tetragonal La1 Ni4 Ti7 (#119), middle pair by DFT (r2SCAN) => density of states within about 0.4 eV of the Fermi level 1.311 states/eV per atom
trigonal In3 Pd2 (#164), As substituting for In (6-fold site), 1 out of 18 by SevenNet-0 (machine-learned potential) => substitution energy 0.6 eV
BaAg2Zn2 (I4/mmm) by PET-MAD-S 1.6 (machine-learned potential) => bulk modulus 45 GPa
ZrTaIr2 (P4/mmm), (110) surface, 4.2 Å film by hybrid DFT (HSE06) (remark: doubtful: it includes the strain energy of another functional's geometry) => surface energy 2.3 J/m2
tetragonal Ni4 Sb2 Y1 (#136) by DFT (r2SCAN) => lattice constant a 7.495 Å, lattice constant c 4.009 Å
SrTcO3 (Imma), neutral O vacancy (5-fold site), 30-atom cell by HSE12s => density of states within about 0.4 eV of the Fermi level 0.322 states/eV per atom
rhombohedral Au3 Bi1 Mg4 (#166), neutral Au vacancy (7-fold site), supercell of 32 atoms by HSEsol => density of states within about 0.4 eV of the Fermi level 0.240 states/eV per atom
tetragonal ordered Ba₀.₇₅Ca₀.₂₅Se (#123), neutral Ca vacancy, supercell of 32 atoms by DFT (r2SCAN) (remark: doubtful: the moment doesn't fit the electron count, so bands are partly filled on this k-mesh) => net spin moment of the cell 1.577 μB, largest spin moment on one atom 0.132 μB
monoclinic ordered Mg₀.₅Hg₀.₅Se (#8), (010)-oriented surface, slab thickness = 6.4 Å by DFT (PBEsol) => electron affinity 4.1 eV
tetragonal Al1 N2 Y1 (#115), Cd substituting for Al, 1 out of 8 by DFT (r2SCAN) => lattice constant a 3.459 Å, lattice constant c 4.793 Å, mean distance from the doped site to its 4 nearest neighbours 2.340 Å, change in volume per atom 2.408 %
TlGaSe2 (I4/mcm), (100) surface, 4.0 Å film by hybrid DFT (HSE06) => calculated smallest direct gap 1.462 eV
tetragonal Mo7 Nb1 (#123), Ta substituting for Nb, 1 out of 4 by DFT (PBEsol) => substitution energy -0.1 eV
tetragonal Al5 Co2 Hf1 (#139), Mn substituting for Co, 1 out of 8 by DFT (r2SCAN) => substitution energy 0.6 eV
orthorhombic Ge1 Si11 (#42), In substituting for Si (site 6 of 8), 1 out of 33 by DD-r²SCANH => calculated gap between filled and empty levels 0.000 eV
Ag3 Pt1, (010)-oriented film, approximately 8 Å thick, {110} in cubic notation, with copper replacing the outermost silver by DFT (PBEsol) => density of states within about 0.2 eV of the Fermi level 0.419 states/eV per atom
hexagonal Cr1 Hf1 P1 (#189), (101̄0)-oriented surface, slab thickness = 5.7 Å by DFT (r2SCAN) (remark: doubtful: it includes the strain energy of another functional's geometry) => surface energy 2.1 J/m2
Ba2TiSnO6 (Fm-3m), Pb substituting for Ba, 1 in 8 by HISS => calculated widest gap near the Fermi level 5.579 eV, calculated gap between filled and empty levels 5.579 eV
HgZn4Te5 (Imm2) by Stillinger-Weber (force field) => lowest optical phonon at the zone centre (negative if imaginary) 40.23 cm⁻¹
W2Ru3Co3 (P-6m2), neutral Co vacancy, 24-atom cell by DFT (PBEsol) => density of states within about 0.4 eV of the Fermi level 0.997 states/eV per atom
tetragonal ordered Rb₀.₅Na₀.₅MgP (#99), neutral Na vacancy, supercell of 24 atoms by DD-RSH-CAM => calculated gap between filled and empty levels 0.000 eV, largest spin moment on one atom 0.097 μB
monoclinic Ag5 Pt7 (#12) by DFT (PBEsol) (remark: without LO-TO splitting) => highest zone-center phonon frequency 212 cm-1
orthorhombic Al1 As3 In2 (#36), (110)-oriented surface, slab thickness = 12.4 Å by N12-SX => calculated smallest direct gap 1.865 eV
monoclinic F8 Mg1 Sb2 (#12) by HSE06+D3 => lattice constant a 9.304 Å, lattice constant b 6.925 Å, lattice constant c 5.161 Å, density 4.401 g/cm³, mean distance to the nearest neighbour 1.996 Å, β of the conventional cell 107.7 °
perovskite-type cadmium metagermanate, Ga substituting for Ge, 1 out of 8 by DFT (r2SCAN) => lattice constant a 5.302 Å, lattice constant b 7.461 Å, lattice constant c 5.235 Å, mean distance from the doped site to its 6 nearest neighbours 1.985 Å, change in volume per atom 0.832 %
Cr2AlC (R3m), V substituting for Cr (site 2 of 2), 1 in 14 by r²SCAN+rVV10 => density of states within about 0.4 eV of the Fermi level 0.780 states/eV per atom
rhombohedral ordered In₀.₇₅Al₀.₂₅As (#166), neutral Al on the In site (site 1 of 2), supercell of 32 atoms by DFT (PBEsol) => density of states within about 0.4 eV of the Fermi level 0.461 states/eV per atom
Y2Ni6B, (111) film, about 9 Å thick (on the ordered crystal's own axes), with La for the outermost Y by hybrid DFT (HSE06) => calculated band gap 0.0 eV
rhombohedral K1 P3 Zn4 (#166), Hg substituting for Zn (4-fold site), 1 out of 16 by hybrid DFT (HSE06) (remark: doubtful: it includes the strain energy of another functional's geometry) => substitution energy 0.9 eV
Ag2SbTe2Se (Cm), neutral Se-on-Ag antisite, 36-atom cell, from the pure elements by hybrid DFT (HSE06) (remark: doubtful: it includes the strain energy of another functional's geometry) => formation energy 0.4 eV
Hf1 Se4 Te1, Y substituting for Hf in a sheet, dopant: Y, 16.7% by hybrid DFT (HSE06) => calculated widest gap near the Fermi level 1.491 eV, calculated gap between filled and empty levels 0.000 eV
tetragonal Co1 Pt2 Zr1 (#139), (100)-oriented surface, slab thickness = 7.8 Å by v2-sregTM => calculated band gap 0.0 eV
cubic trivanadium silicide by DFT (r2SCAN) => lattice constant a 4.678 Å; vs lab value: a = 4.724 Å (A15 cubic, 300 K, powder XRD)